MgO [Fm-3m], (110) surface, 7.5 Å film / PBE0@PBE / calculated Eg: 4.18 eV [experiment: bulk MgO (rocksalt, Fm-3m): band gap = 7.77 eV (300 K)]
ReW2, (001)-oriented film, ~13 Å thick ({110} of the parent cubic lattice), outermost W replaced by Mo / r²SCAN / calculated Eg: 0.00 eV
Y2GeI2 [C2/m, #12] / PBEsol0 / calculated Eg: 1.17 eV
ZnPd2Ti [P4/mmm, #123], (110) face, 6.8 Å slab / GGA-PBE / calculated Eg: 0.00 eV
Al3P2As [P3m1, #156] / HSE / calculated Eg: 2.04 eV
wurtzite CdSe / HSE / calculated Eg: 1.57 eV [experiment: band gap = 1.74 eV (α, 298 K)]
PbMg [Pmma, #51], (001) face, 5.3 Å slab / GGA-PBE / calculated Eg: 0.00 eV
ferroelectric TaLiO3 / GGA-PBE / calculated Eg: 3.67 eV [experiment: band gap = 4.7 eV]
Al4Ga4N4AsP3 [R3m, #160] / AM05 / calculated Eg: 0.00 eV
HInO2 [Pmn21, #31] / LDA / calculated Eg: 2.18 eV [experiment: optical gap = 3.7 eV (at an unstated temperature, by diffuse reflectance, on a powder)]
GeSb2Te4 [R3m, #160], ultrathin sheet, 1L / HSE / calculated Eg: 0.59 eV
PtAuSn8 [C222] / WC / calculated Eg: 0.00 eV